Calculated properties

formula & space group & case & theory & remark & highest phonon wavenumber at q = 0 (without LO–TO splitting) [cm-1] & experiment \\
\hline
ordered In$_{0.5}$Ga$_{0.5}$Se & No. 160 & biaxially strained by +2% in the (0001) plane & PBE+D3(BJ) & without LO-TO splitting & 259 & - \\
hexagonal zinc(II) sulfide & - & +2.25% strain applied along the [0001] axis & r2SCAN & without LO-TO splitting & 329 & unstrained ZnS (F-43m): highest zone-centre phonon 276.9 cm⁻¹ (inelastic neutron scattering at room temperature) \\